We ran r²SCAN on intermetallic La₂MgAl (No. 225) and found that its net magnetic moment is 0.00 μB/atom.
We ran r2SCAN+U on the cobalt tantalum oxide Co₂TaO₅ (No. 2) and found that its density is 7.19 g/cm³.
We ran r²SCAN on Si₂O₃ (No. 167) and found that its net magnetic moment is 0.00 μB/atom.
We ran r2SCAN+rVV10 on the zinc iron aluminum telluride Zn₃Fe₂Al₄Te₁₂ (No. 121) and found that its density is 5.16 g/cm³, its energy above competing phases is 43 meV/atom and its cohesive energy is 3.25 eV/atom.
We ran r²SCAN on the bismuth gallium oxide BiGaO₃ (No. 194) and found that its volume is 13.4 Å³/atom.
When the iron ruthenium silicide FeRuSi (No. 62) is calculated with GGA-PBEsol, the shear modulus is 128 GPa and the Young's modulus is 333 GPa.
When SiP₂O₇ (No. 15) is calculated with r²SCAN, the volume is 9.7 Å³/atom. When SiP2O7 (P21/c) is measured, the volume is 10.88 Å³/atom (diffraction).
We ran r²SCAN on the calcium titanium rhenium oxide Ca₂TiReO₆ (No. 14) and found that its formation energy is -2.88 eV/atom.
When the vanadium molybdenum oxide V₃MoO₆ (No. 146) is calculated with r2SCAN+U, the shear modulus is 62 GPa and the Young's modulus is 170 GPa.
We ran r²SCAN on the scandium tantalum germanide ScTa₆Ge (No. 129) (remark: the magnetic order is undecided) and found that its largest atomic moment is 0.33 μB, its magnetisation is 0.00 T, its size of the spin polarisation at Fermi level is 0.00 % and its lead of parallel spins over the best other order is 0.0 meV per magnetic atom.
When the ruthenium rhodium indium antimonide RuRhInSb₄ (No. 14) is calculated with r2SCAN+rVV10, the formation energy is -0.28 eV/atom.
When the yttrium manganese oxide Y₃MnO₆ (No. 73) is calculated with r2SCAN+U, the computed band gap is 2.67 eV.
When the lithium iron cobalt germanide Li₈FeCo₇Ge₈ (No. 115) (double counting: fixed, bands: r2scan, kelvin: 600) is calculated with r2SCAN+DMFT at 600 K with a fixed double counting, paramagnetic, the paramagnet's gap by DMFT is 0.0 eV, the paramagnet's largest lasting local moment along one axis by DMFT is 1.18 μB and the largest instantaneous local moment along one axis by DMFT is 2.02 μB.
When the (11-20) surface of intermetallic PtGaAl (No. 166) is calculated with r²SCAN, the surface energy is 1.31 J/m2.
When the palladium gold molybdenum telluride Pd₂Au₂MoTe₅ (No. 147) is calculated with r2SCAN+rVV10, the formation energy is -0.20 eV/atom.
We ran r²SCAN on the (312) surface of tetragonal Mn2B (I4/mcm) and found that its work function is 4.43 eV.
When CuIn3Si2 (Pca21) is calculated with r²SCAN, the net magnetic moment is 0.00 μB/atom.
We ran r²SCAN on Ta5Ge (Cm) and found that its formation energy is -0.12 eV/atom.
When the cerium vanadium oxide CeVO₄ (No. 12) is calculated with r²SCAN (remark: the magnetic order is undecided), the largest atomic moment is 0.56 μB, the magnetisation is 0.14 T and the lead of parallel spins over the best other order is 2 meV per magnetic atom.
When the bismuth scandium selenide BiSc₂Se₅ (No. 12) is calculated with r2SCAN+rVV10, the volume is 25.4 Å³/atom.
We ran r2SCAN+U on the nickel scandium niobium oxide Ni₂ScNbO₆ (No. 14) and found that its largest atomic moment is 1.67 μB, its magnetisation is 0.00 T and its lead of parallel spins over the best other order is -30 meV per magnetic atom.
We ran r²SCAN on MgBO₂F (No. 61) and found that its formation energy is -3.06 eV/atom.
When the scandium oxide Sc₃O₅ (No. 1) is calculated with r²SCAN, the density is 3.68 g/cm³, the energy above competing phases is 107 meV/atom and the cohesive energy is 6.80 eV/atom.
We ran r2SCAN+D4 on LiCdBi (P63mc) and found that its bulk modulus is 34 GPa.